Simulation summary

- filled skutterudite Co$_4$SnSb$_{12}$, neutral missing cobalt atom, 34-atom cell: DFT-r2SCAN DOS within ~0.4 eV of E$_F$ 0.373 states/eV per atom
- MgHgS2 [Pmc21], (010) surface, 7.0 Å film: DFT-PBEsol valence band maximum below the vacuum level 6.26 eV
- Al2 Ir1 [P31m]: rev-vdW-DF2 DOS within ~0.4 eV of E$_F$ 0.251 states/eV per atom
- Cs2 Se4 Tl1 V1 [I$\bar{4}$2m], (100)-oriented surface, 8.4 Å film: DFT-HSE06 EA 3.27 eV
- FrAgF5 [C2/m], (100) surface, 4.4 Å film: DFT-r2SCAN DOS within ~0.2 eV of E$_F$ 0.070 states/eV per atom
- ordered InSe$_{0.75}$S$_{0.25}$ [Pm], two-dimensional (2D) nanosheet, 1 layer: HISS calculated direct band gap 2.810 eV
- Al1 N6 Sc3 Y2 [C2], neutral missing yttrium atom (site 1 of 2), 48-atom cell: DFT (LDA) maximum atom-resolved spin moment 0.332 Bohr magnetons
- Ga1 Mg3 [Pm$\bar{3}$m]: PET-OMat-S (machine-learned potential) ΔE$_f$ -0.07 eV per atom
- Co6 Ir1 Ni5 [Cmmm]: DFT-PBEsol DOS within ~0.4 eV of E$_F$ 1.234 states/eV per atom, spin polarisation of the electronic states near the Fermi level -48.89 %, maximum atom-resolved spin moment 1.690 Bohr magnetons
- Al1 Pd2 Pt1 [I4/mcm], (101)-oriented surface, 11.1 Å film: EAM (force field) (remark: doubtful) specific surface energy 1.57 J/m^2
- As1 In1 S4 [I$\bar{4}$], cadmium-for-indium substitution, 1 in 5: r²SCAN+rVV10 (remark: doubtful: the moment doesn't fit the electron count, so bands are partly filled on this k-mesh) calculated width of the largest electronic gap close to E$_F$ 2.184 eV, calculated energy of the lowest unoccupied state relative to the highest occupied state 0.000 eV
- delafossite AgAlO$_2$ [R$\bar{3}$m], cadmium-for-aluminum substitution, 1 in 7: DFT-HSE06 calculated width of the largest electronic gap close to E$_F$ 2.712 eV, calculated energy of the lowest unoccupied state relative to the highest occupied state 0.000 eV; vs measured: undoped AgAlO2 (3-layer polytype, R-3m): band gap 3.2 eV (powder, diffuse reflectance)
- Mg1 Pt2 Sc2 [P4/mbm], (100)-oriented surface, 11.2 Å film: DFT (LDA) specific surface energy 1.92 J/m^2
- tetragonal ZrOS [P4/nmm]: HSE06+D3 a 3.568 Å, unit-cell edge length c 6.326 Å, volumetric mass density 5.742 g cm⁻³, average nearest-neighbour interatomic distance 2.358 Å, mean bond length at the S site for 12-fold coordination 2.881 Å; vs measured: ZrOS (cubic, P213): density 4.87 g/cm³
- Sb1 Se1 Zr1 [Immm]: DFT (LDA) DOS within ~0.2 eV of E$_F$ 0.178 states/eV per atom
- RbAuS2O8 [P-1], neutral O vacancy (site 2 of 4), 36-atom cell, from the pure elements: MACE-MPA-0 (machine-learned potential) E$_f$ 1.80 eV
- Au3 K1 Sn3 [Pmmn], (100)-oriented surface, 4.7 Å film: DFT-HSE06 EA 3.39 eV
- CeIrSb [Pnma]: DFT-r2SCAN a 7.285 Å, b 4.567 Å, unit-cell edge length c 7.924 Å; vs measured: a = 7.351, b = 4.574, c = 7.935 Å (orthorhombic epsilon-TiNiSi type, powder, on the paper's own axes)
- HfZrAl4 [F-43m], neutral Zr vacancy, 24-atom cell, from the pure elements: DFT-r2SCAN E$_f$ 3.26 eV
- In2 N1 Ni6 [Fm$\bar{3}$m], (111)-oriented surface, 17.3 Å film: DFT-PBEsol calculated energy band gap 0.00 eV
- Nb3W2Mo3 [P-1]: DFT-PBEsol (remark: doubtful: it relaxed to a cell whose proportions differ from the given one's by over 8%) atomic volume 16.1 Å³ per atom
- P3 Tc2 [C2/m], (100)-oriented surface, 5.1 Å film: DFT-HSE06 calculated energy band gap 0.00 eV
- Cd3 O12 Sn3 W1 [R3], neutral cadmium-on-tin antisite defect, 38-atom cell, from the pure elements: r²SCAN+D3(BJ) E$_f$ 4.83 eV
- Co2 Ir1 Rh1 [I$\bar{4}$m2]: DFT-PBEsol net spin moment 0.51 μ_B/atom